Computed values

Na3Nb3Se2S4 [P-62m]
functional: HSEsol
volume per atom: 18.1 Å³ per atom

Lu1 P1 S1 [Pnma, No. 62]
functional: DFT-r2SCAN
volume per atom: 18.4 Å³ per atom

cubic CsSnBr3 [Pm-3m, No. 221]
functional: r²SCAN+rVV10
volume per atom: 38.5 Å³ per atom

Ba(OH)2·3H2O [Pm, No. 6]
functional: DFT-r2SCAN
volume per atom: 8.1 Å³ per atom
experiment: BaH8O5 (Pnma): volume 9.28 Å³/atom (diffraction)